## VCu2RbS4 (space group Ama2, no. 40), [100]–[010] shear strain: +6.75%
HISS results
theoretical min. direct gap: 2.651 eV
E_strain: 1.923 meV per atom
shearing stress (τ): 0.399 GPa
observed: unstrained VCu2RbS4 (Ama2): band gap = 1.45 eV (optical measurement)

## CdVI4 (space group C2/m, no. 12)
PBEsol+SOC results
net magnetic moment μ: 0.50 μ_B/atom

## Cu4AgHf (space group F-43m, no. 216)
r2SCAN-L results
heat of formation: -0.13 eV/atom

## GaRbGeBr6 (space group P312, no. 149)
LAK results
CBM effective mass: 0.78 m₀

## Sr2AuAl (space group R3m)
PET-OMat-S (machine-learned potential) results
min. optical phonon freq. at Γ (imag. as negative): 71.14 cm-1

## rutile SnO2 (space group P42/mnm, no. 136), 5 GPa
DFT-PBEsol results
CBM effective mass: 0.19 m₀
observed: SnO2 (P42/mnm) at ambient pressure: electron mass = 0.3 m_e (density-of-states)

## MgLaNi2P2 (space group P-3m1), -1.5% biaxial strain in the (11-20) plane
hybrid DFT (HSE06) results
volume per atom: 15.5 Å3/atom

## ZrHf3O (space group Pm-3m, no. 221)
BEEF-vdW results
min. optical phonon freq. at Γ (imag. as negative): 111.2 cm-1

## K2RbSc3Se6 (space group Cm)
DFT-PBEsol results
heat of formation: -1.61 eV/atom

## LiLu2NbO6 (space group R3)
optB86b-vdW results
remark: doubtful
CBM effective mass: 2.79 m₀

## LaCsS2 (space group R-3m, no. 166), fixed CsErS2 cell
r2SCAN50 results
theoretical min. direct gap: 5.542 eV

## AgIn2BiI6 (space group R3)
DFT-PBEsol results
bulk modulus K: 22 GPa